DFT results

crystal	symmetry	system	theory	remark	result	observed
V2CuAl	P4/mmm, #123	-	HSE06	-	calculated VBM–CBM gap 0.00 eV	-
Ga4PAsSb2	I-4, #82	-	PBEsol	-	vt (polycrystal) 2.701 km/s; elastic Debye temperature θD 306.5 K	-
Nb4VCrC2N4	Cm, #8	(100) plane strained biaxially by -3%	r2SCAN	-	density of states within about 0.4 eV of the Fermi energy 0.340 states/eV per atom; energy relative to the unstrained structure 43.30 meV atom⁻¹; average in-plane stress (tensile positive) -23.63 GPa	-
CoRh2Pt	I-4m2, #119	cell parameters taken from RuRh2Pt	PBEsol+SOC	-	magnetization M 0.63 μ_B/atom	-
MgZnO2	Pmmn, #59	(100) plane strained biaxially by -1.5%	PBEsol	-	atomic volume 9.3 Å³/atom	-
NaCuHgHfSSe3	P1, #1	-	PBEsol	-	orientationally averaged effective hole mass (harmonic average) 1.376 mₑ; isotropic shear modulus μ (Hill approximation) 9.48 GPa; aggregate Young's modulus Y (VRH) 26.51 GPa; polycrystalline Poisson's ratio ν (Hill average) 0.398; longitudinal acoustic velocity (polycrystalline average) 3.076 km/s	-
CdAl4P4Se	R3m	-	r2SCAN+D3(BJ)	-	atomic volume 21.6 Å³/atom	-
YSc2In3Se6	C2/m, #12	-	SevenNet-0 (machine-learned potential)	-	min. optical phonon freq. at Γ (imag. as negative) 29.83 cm^-1	-
Al3NPAs	Imm2	+1% uniaxial strain along [010]	PET-OMat-S (machine-learned potential)	-	atomic volume 17.5 Å³/atom	-
Mg2PdSi2	P4/mbm, #127	-	r2SCAN	-	E_form -0.36 eV per atom	-
MgGa2Se4	P-42m, #111	-	PBEsol+D3(BJ)	-	atomic volume 23.9 Å³/atom	-
SrZrSi2O7	C2	+2% biaxial strain in the (001) plane	r2SCAN+D3(BJ)	-	atomic volume 13.0 Å³/atom	unstrained SrZrSi2O7 (P21/c): volume = 13.28 Å³/atom (295 K, diffraction)
RuAl5	P-62m	-	MACE-MPA-0 (machine-learned potential)	without LO-TO splitting	highest-frequency Γ mode without LO–TO splitting 394 cm^-1	-
Ti2TaSi6	C222	-	SCAN+rVV10	-	atomic volume 14.0 Å³/atom	-
VCoGe	P63/mmc, #194	(0001) plane strained biaxially by -1.6%	r2SCAN	-	strain component in the direction normal to (0001) 1.528 %	-
D022 Ni3Al	-	-	PBEsol+DMFT	-	maximum long-time d-shell magnetic moment in the paramagnetic phase 0.202 μ_B; max. instantaneous d moment 1.009 μ_B; QP mass enhancement 1.637	-